Simulation summary

optB86b-vdW run on orthorhombic FHHgO [Pmn21] finished: net magnetic moment = 0.00 μB per atom
anisotropic Eliashberg theory in r2SCAN run on CsCl-type OsTi finished: superconducting temperature by anisotropic Eliashberg theory in r2SCAN = 0.0 K [expt.: superconducting temperature 0.46 K (B2)]
hybrid DFT (HSE06) run on orthorhombic GeS2 [Ibam] finished: calculated band gap = 3.03 eV [expt.: GeS2 (amorphous): optical gap 3.07 eV (298 K, Tauc gap)]
r2SCAN with independent particles and HSE06's gap, at 589 nm run on tetragonal SrTiO3 [I4/mcm] finished: birefringence at 589 nm, if that lies below the direct gap = 0.001, refractive index at 589 nm, if that lies below the direct gap = 2.32
hybrid DFT (HSE06) run on orthorhombic La3O6Sb [Cmc21] finished: net magnetic moment = 0.00 μB per atom
DFT (r2SCAN) run on tetragonal BLiO2 finished: volume = 7.2 Å³ per atom [expt.: BLiO2 (P21/c): volume 9.26 Å³/atom (diffraction)]
DFT (r2SCAN) run on orthorhombic titanium palladium germanide (TiPdGe) [Pnma] finished: calculated band gap = 0.00 eV
DFT-PBEsol run on hexagonal YAgCd intermetallic [P-62m], (20-21)-oriented surface finished: surface energy = 1.15 J/m²
r2SCAN+rVV10 run on rhombohedral tin iridium telluride (Sn3Ir2Te3) [R-3] finished: density = 9.04 g/cm³, energy above competing phases = 39 meV/atom, cohesive energy = 4.55 eV/atom
r2SCAN, for the best-conducting or the mean polarisation run on trigonal calcium scandium magnesium boride (CaScMg6B4) [P3m1] finished: energy of the lowest plasmon for the best-conducting or the mean polarisation = 6.53 eV
r2SCAN+rVV10 run on cubic Cl3MnTl finished: hole mass in the heaviest direction = 2.56 mₑ, holes' distance to the next band at their edge = 0.00 eV, electrons' least distance to the next band, among the states near their edge = 0.14 eV, holes' least distance to the next band, among the states near their edge = 0.00 eV, distance from the electrons' edge to the other spin's = 0.00 eV, distance from the holes' edge to the other spin's = 0.00 eV
hybrid DFT (HSE06) run on low-cristobalite AlO4P [C2221] finished: calculated band gap = 7.47 eV [expt.: AlO4P (phase not stated): optical gap 8.1 eV]
r2SCAN+rVV10 run on monoclinic sodium bismuth tin telluride (NaBiSn2Te4) [C2/m] finished: lowest optical vibration = 34 cm⁻¹, highest vibration at Γ, with the longitudinal shift = 156 cm⁻¹
r2SCAN+D4 run on tetragonal lithium zinc oxide (Li4ZnO3) [I-4m2] finished: net magnetic moment = 0.00 μB per atom
DFT (r2SCAN) run on Na2CdSiO4 [Pmn21] finished: hydrostatic piezoelectric coefficient = 0.7 pC/N, least principal strain coefficient in a field along the polar axis = -7.9 pC/N, largest piezoelectric shear coefficient = 17.9 pC/N, largest coupling of a shear thickness vibration = 16.9 %
r2SCAN+D4 run on Ti2Ta2S5 [R3m] finished: calculated band gap = 0.00 eV
DFT (r2SCAN) run on monoclinic barium indium nitride (Ba3In2N4) [C2/c] (remark: without LO-TO splitting) finished: highest zone-center phonon frequency = 542 cm⁻¹
Boltzmann equation in r2SCAN+U run on delafossite CoCuO2, temperature: 300 finished: mean lattice thermal conductivity in r2SCAN+U at 300 K = 118.4 W/(m K), lattice thermal conductivity in its worst direction at 300 K by the Boltzmann equation in r2SCAN+U = 117.08 W/(m K), ratio of the best direction's lattice thermal conductivity to the worst's at 300 K by the Boltzmann equation in r2SCAN+U = 1.03, mean width of the phonons, as a share of their frequency, at 300 K by the Boltzmann equation in r2SCAN+U = 1.1 %, share of the lattice thermal conductivity that is tunnelling between modes at 300 K by the Boltzmann equation in r2SCAN+U = 0.0 %
isotropic Eliashberg theory in PBEsol run on tetragonal LaIrIn5 intermetallic [P4/mmm] finished: superconducting temperature by isotropic Eliashberg theory = 0.0 K
r2SCAN+U run on cubic actinium cobalt gallium oxide (Ac2CoGaO6) [Fm-3m] finished: strongest Raman line above 50 cm⁻¹ = 738 cm⁻¹, scattering efficiency of the strongest Raman line above 50 cm⁻¹ = 210.0 10⁻⁹ per cm and steradian, scattering efficiency of all the Raman lines above 50 cm⁻¹, longitudinal ones aside = 583.7 10⁻⁹ per cm and steradian, share of the strongest Raman line in the area of all above 50 cm⁻¹, longitudinal ones aside = 36 %, highest vibration at Γ, without the longitudinal shift = 738 cm⁻¹
DFT (r2SCAN) run on hexagonal Cu3Al intermetallic [P63/mmc] finished: volume = 12.1 Å³ per atom
hybrid DFT (HSE06) run on Li3NbO4 [C2/m] finished: calculated band gap = 5.85 eV
the Bethe-Salpeter equation (on r2SCAN's bands) run on tetragonal Cl4OW [I4] finished: binding energy of the lowest singlet exciton by the Bethe-Salpeter equation = 1.318 eV, height of the first bright exciton above the lowest singlet = 195 meV, total oscillator strength of the first bright exciton = 1.99 per nm³, best-polarised oscillator strength of the first bright exciton = 3.0 per nm³, height of the lowest singlet exciton above the lowest triplet = 844.1 meV
Boltzmann equation in PET-MAD, on a structure that the potential relaxed and DFT didn't run on trigonal Hf2PtS2Se4 [P3m1], temperature: 300 finished: mean lattice thermal conductivity at 300 K by the Boltzmann equation in a learned potential = 11.07 W/(m K), mean lattice thermal conductivity with one isotope of each element at 300 K by the Boltzmann equation in a learned potential = 11.34 W/(m K), mean width of the phonons, as a share of their frequency, at 300 K by the Boltzmann equation in a learned potential = 1.9 %, free path beyond which half of the heat is carried at 300 K by the Boltzmann equation in a learned potential = 64.5 nm
DFT (r2SCAN) run on NaBa(CO3)F [P-6m2] finished: largest coupling of a longitudinal thickness vibration = 9.0 %, largest longitudinal piezoelectric strain coefficient = 26.2 pC/N, largest longitudinal piezoelectric stress coefficient = 1.08 C/m², largest longitudinal piezoelectric voltage coefficient = 141.9 mV m/N, hydrostatic piezoelectric coefficient = 0.0 pC/N, largest piezoelectric shear coefficient = 52.4 pC/N
phonons alone in r2SCAN, at 300 K run on tetragonal hafnium hydride (HfH) [P42/mmc] finished: mean free path of electrons at 300 K in r2SCAN = 6.6 nm
DFT (r2SCAN) run on hexagonal B4C3W4 [P63/mmc] finished: density = 13.05 g/cm³, energy above competing phases = 75 meV/atom, cohesive energy = 7.43 eV/atom, states at Fermi level = 0.09 per eV per atom
DFT (r2SCAN) run on tetragonal TiTc3 intermetallic [P4/mmm] finished: formation energy = -0.29 eV per atom
DFT (r2SCAN) run on tetragonal bismuth protactinium oxide (BiPaO4) [P4/nmm] finished: net magnetic moment = 0.00 μB per atom
r2SCAN's bands fitted to HSE06's (with spin-orbit coupling) run on beta-BeO, temperature: 300, bands: hse06, carriers: holes, doping: 19 finished: band gap of the bands used, in HSE06 with spin-orbit coupling = 9.13 eV
r2SCAN+rVV10 run on hexagonal hafnium nickel antimonide (Hf5NiSb3) [P63/mcm] finished: volume = 19.7 Å³ per atom
r2SCAN+rVV10 run on LaLuSe3 [Cmcm] finished: density = 6.94 g/cm³, energy above competing phases = -10 meV/atom, cohesive energy = 5.63 eV/atom